At the r2SCAN+rVV10 level, CoPtNi6Si8 [Pm] (-1% biaxial strain in the (001) plane) shows an average DOS within approximately ±0.4 eV of the Fermi level of 0.262 states/eV per atom.
At the HSE06 level, Au3GaSbBi [P21/m] shows a theoretical Eg of 0.00 eV.
According to HSE06+D3, Bi3InS6 [R3m, #160] (under an applied pressure of 0.5 GPa) has a theoretical direct band gap of 1.510 eV.
At the PET-OMAD-S (machine-learned potential) level, CdMg3S3Se [Pmm2, #25] shows a lowest ω_opt(Γ) (< 0 if imaginary) of 51.41 cm-1.
At the r²SCAN level, RbLiHgTe2 [I-4m2] (remark: without LO-TO splitting) shows a highest optical phonon frequency at Γ of 266 cm-1.
At the AM05 level, Ba5Bi2OSe [P4/mmm, #123] shows a theoretical Eg of 0.75 eV.
At the PBEsol level, SrMnSn3 [Pm-3m] (remark: not the ground state) shows a compression modulus of 51 GPa.
Experiment gives IrSn (P63/mmc) a volume of 19.05 Å³/atom (diffraction). At the revTPSS level, NiAs-type IrSn shows a mean atomic volume of 19.1 Å³/atom.
At the LDA level, KBaP [F-43m, #216] ((110) in-plane biaxial strain of -1.2%) shows an electron effective mass of 0.24 mₑ.
At the PBEsol level, ReNi5Al [P4/mmm, #123] shows a formation enthalpy of -0.02 eV per atom.
At the SevenNet-0 (machine-learned potential) level, LaPtSn2 [P21/m] (remark: without LO-TO splitting) shows a highest optical phonon frequency at Γ of 184 cm-1.
At the HSE12s level, Nb8Au [I4/mmm, #139] ((001) plane strained biaxially by +2%, remaining dimensions unchanged) shows a theoretical Eg of 0.00 eV.
At the PBEsol level, WCrO6 [P4/nmm] (on the lattice of WMoO6) shows an average DOS within approximately ±0.4 eV of the Fermi level of 0.177 states/eV per atom.
According to HSE06, Ga2Al4N3P3 [Cm, #8] has a theoretical direct band gap of 1.248 eV.
At the MACE-MPA-0 (machine-learned potential) level, YV2Co2 [I4/mmm, #139] (remark: doubtful: it relaxed to a cell whose proportions differ from the given one's by over 8%) shows a Hill-averaged shear modulus GH of 30.47 GPa, a Hill Young's modulus EH of 81.07 GPa, an elastic stiffness coefficient c11 of 118.7 GPa, an elastic stiffness coefficient c12 of 83.38 GPa, an elastic stiffness coefficient c13 of 64.73 GPa and an elastic stiffness coefficient c33 of 82.42 GPa.
According to LDA, SnHg5S3Te3 [Cm, #8] has an average DOS within approximately ±0.4 eV of the Fermi level of 0.281 states/eV per atom.
According to PBEsol, Co3Fe [P63/mmc, #194] has an average DOS within approximately ±0.2 eV of the Fermi level of 1.178 states/eV per atom, a spin polarization ratio near the Fermi energy of -55.43 %, a highest spin magnetic moment among all atomic sites of 2.441 μ_B, a magnetocrystalline anisotropy energy (MAE, easy axis positive) of -0.208 meV per atom, a magnetocrystalline anisotropy constant K (K > 0 for an easy axis) of -3.148 MJ/m³ and an orbital part of the moment on the most strongly magnetic element of 0.052 μ_B.
At the PBEsol level, Au2Ag6P [Immm, #71] shows a mean atomic volume of 16.5 Å³/atom.
At the r2SCAN+rVV10 level, KLiCrO4 [I-4, #82] ((001) plane strained biaxially by +2%, remaining dimensions unchanged) (remark: doubtful) shows a mh* (harmonic average over directions) of 6.203 mₑ.
According to revTPSS, Ta2Pt [I4/mmm, #139] has an average DOS within approximately ±0.2 eV of the Fermi level of 0.952 states/eV per atom and an avg. Fermi velocity vF of 3.927 10⁵ m/s.
At the r²SCAN level, TaCo2 [Fd-3m, #227] (spin-unpolarized) shows an average DOS within approximately ±0.2 eV of the Fermi level of 1.496 states/eV per atom.
At the r²SCAN level, La2C2P4ClF [Pm, #6] shows a mean atomic volume of 22.0 Å³/atom.
According to r²SCAN, Ti2Cr2N3 [I4/mmm] (+2.25% shear strain between [110] and [001]) has an avg. NN distance rNN of 1.987 Å, a minimum distance from Cr to its nearest neighbors of 1.988 Å and a distance from chromium to the furthest atom in its first coordination sphere of 2.065 Å.
Measurements on NbAu2 (P6/mmm) find a volume of 16.89 Å³/atom (diffraction). At the revTPSS level, NbAu2 [P6/mmm, #191] shows a mean atomic volume of 16.9 Å³/atom.
According to AM05, BaAl2In2O7 [P63/m, #176] (under an applied pressure of 4.5 GPa) (remark: doubtful) has a mh* (harmonic average over directions) of 2.547 mₑ.
According to r²SCAN, Ba3SrNi4O8 [Imm2, #44] ([001] axis strained by +1%, remaining dimensions unchanged) has a strain energy per atom of 0.623 meV per atom and a uniaxial stress (+ tensile, − compressive) of 1.630 GPa.
According to MS-PBEl, MgCdCo2Ni2In2 [P-4m2, #115] (under an applied pressure of 2 GPa) has an average DOS within approximately ±0.2 eV of the Fermi level of 0.485 states/eV per atom, a spin polarization ratio near the Fermi energy of -18.58 % and a highest spin magnetic moment among all atomic sites of 1.408 μ_B.
At the PBEsol level, Sr4Ir4Ga2SiGe [I4mm] shows a formation enthalpy of -0.60 eV per atom.
At the r²SCAN level, Ru2CuAl [P4/mmm, #123] shows a compression modulus of 232 GPa.
At the PBEsol level, Mo5Co [C2/m, #12] shows a formation enthalpy of 0.26 eV per atom.
According to r²SCAN, InAl3BP5 [R3m, #160] (fixed InAl3BAs5 cell) has a median of the energy distribution of optical transitions of 4.637 eV.
At the AM05 level, Y3PdAg2 [P4/mmm] shows an average DOS within approximately ±0.2 eV of the Fermi level of 0.792 states/eV per atom.